Simulation summary

We ran DFT-r2SCAN on monoclinic Sr2YbOsO6 in P21/c and found that its cell volume per atom is 13.5 A^3/atom.
When hexagonal lead selenide in P63/mmc is calculated with r2SCAN+rVV10, the cell volume per atom is 29.0 A^3/atom. In the lab, PbSe (Fm-3m) shows a volume of 28.71 Å³/atom (diffraction).
We ran DFT-r2SCAN on monoclinic ZrTaPt4 in C2/m and found that its cell volume per atom is 16.8 A^3/atom.
When Mg4Pd3In in P4/mmm is calculated with DFT-r2SCAN, the cell volume per atom is 17.1 A^3/atom.
We ran r2SCAN+rVV10 on triclinic C15H15CuN2O6P in P-1 and found that its cell volume per atom is 9.5 A^3/atom.
We ran r2SCAN+rVV10 on CdP15 in P-1 and found that its cell volume per atom is 20.1 A^3/atom.
When cubic Na2LiMnH6 in Fm-3m is calculated with DFT-r2SCAN, the cell volume per atom is 9.3 A^3/atom.
We ran DFT-r2SCAN on Fe5NiRh6 in Cmmm and found that its cell volume per atom is 13.3 A^3/atom.
We ran DFT-r2SCAN on tetragonal FePt12Sn3 in P4/mmm and found that its cell volume per atom is 15.9 A^3/atom.
When CaFe2Al in Pmma is calculated with DFT-r2SCAN, the cell volume per atom is 18.3 A^3/atom.
We ran DFT-r2SCAN on CdZnS2 in Pmn21 and found that its cell volume per atom is 22.3 A^3/atom.
We ran DFT-r2SCAN on hexagonal UAuSn in P63/mmc and found that its cell volume per atom is 24.6 A^3/atom.
We ran DFT-r2SCAN on Sr13Rh2 in P-1 and found that its cell volume per atom is 48.8 A^3/atom.
We ran DFT-r2SCAN on rhombohedral Mn4Fe8GeSi3 in R-3m and found that its cell volume per atom is 11.0 A^3/atom.
When monoclinic La2Pd2Al3 in C2/m is calculated with DFT-r2SCAN, the cell volume per atom is 21.6 A^3/atom.
When trigonal La2AsIBr in P3m1 is calculated with r2SCAN+rVV10, the cell volume per atom is 34.4 A^3/atom.